DFT (LDA) predicts that rock-salt HfN (space group Fm-3m) has a volume of 11.1 Å³/atom. When it is measured, the volume is 11.53 Å³/atom (diffraction).